Pa3P4 [I-43d], Se substituting for P, 1 in 16 by r²SCAN → density of states N(E) averaged over approximately E$_{F}$ ± 0.4 eV 1.373 states/eV per atom
MoW$_{2}$Ta [Fm$\bar{3}$m, #225], (110)-oriented surface, 4.5 Å thin film by GGA-PBEsol → density of states N(E) averaged over approximately E$_{F}$ ± 0.2 eV 0.958 states/eV per atom
PdIr$_{5}$ [P$\bar{3}$m1, #164], (10$\bar{1}$0)-oriented surface, 9.4 Å thin film by GGA-PBEsol → specific surface energy 3.0 J/m2
Sc3In3TiSe8 [R-3m] by GGA-PBEsol → formation energy per atom -1.2 eV per atom
Cr$_{4}$W$_{3}$V [P4/mmm, #123] by GGA-PBEsol → formation energy per atom 0.0 eV per atom
ordered Cd$_{0.2}$Zn$_{0.8}$S$_{0.4}$Te$_{0.6}$ [Cm, #8], (010)-oriented surface, 8.3 Å thin film by HISS → electron affinity 3.2 eV
Pd$_{2}$Pt$_{3}$Co$_{5}$ [P4/mmm, #123] by GGA-PBEsol → density of states N(E) averaged over approximately E$_{F}$ ± 0.4 eV 1.186 states/eV per atom, spin polarisation in the vicinity of the Fermi level -62.88 %, polycrystalline shear modulus in the Voigt-Reuss-Hill approximation 117.2 GPa, polycrystalline Young's modulus (Hill) 301.7 GPa, stiffness matrix element C11 459.6 GPa, stiffness matrix element C12 103.5 GPa
Nb$_{3}$Ta$_{2}$TiC$_{3}$ [R3, #146] by HSE → density of states N(E) averaged over approximately E$_{F}$ ± 0.4 eV 0.392 states/eV per atom
AuV$_{6}$, film, in (10$\bar{1}$0) orientation,, ≈10-Å-thick layer, film plane {541} in the underlying cubic frame, outermost V exchanged for Nb by BEEF-vdW → density of states N(E) averaged over approximately E$_{F}$ ± 0.2 eV 1.108 states/eV per atom
MoNbSe$_{3}$Te [Pmn2$_{1}$, #31], 2D sheet, 1-layer by r2SCAN+rVV10 → density of states N(E) averaged over approximately E$_{F}$ ± 0.2 eV 0.761 states/eV per atom
Cu$_{3}$La$_{4}$S$_{4}$O$_{4}$ [Fmm2, #42], neutral La self-interstitial, 30-atom host supercell by HSE → density of states N(E) averaged over approximately E$_{F}$ ± 0.4 eV 0.095 states/eV per atom
AlIrU [P$\bar{6}$2m, #189] by r²SCAN → total magnetic moment per atom 0.7 Bohr magnetons per atom [experimental value: net moment 0.32 μB/atom (at a low temperature, by magnetisation measurements, on a single crystal)]
Zn$_{2}$MoHf$_{2}$ [Cmmm, #65] by HSE → calculated band gap E$_{g}$ 0.0 eV
Ga$_{6}$ZrMg [P4/mmm, #123], neutral Mg on the Ga site (site 1 of 2), 32-atom cell, chemical potentials of the pure elements by r²SCAN → formation enthalpy 0.0 eV
CsI$_{2}$Br (cesium bromodiiodide) [Pnma, #62], (001)-oriented surface, 9.7 Å thin film by TASK → E$_{vac}$ − E$_{VBM}$ 6.3 eV
Ga$_{4}$Ti$_{2}$Ca [I4/mmm, #139], neutral Ga self-interstitial, 28-atom host supercell by LDA → density of states N(E) averaged over approximately E$_{F}$ ± 0.4 eV 0.695 states/eV per atom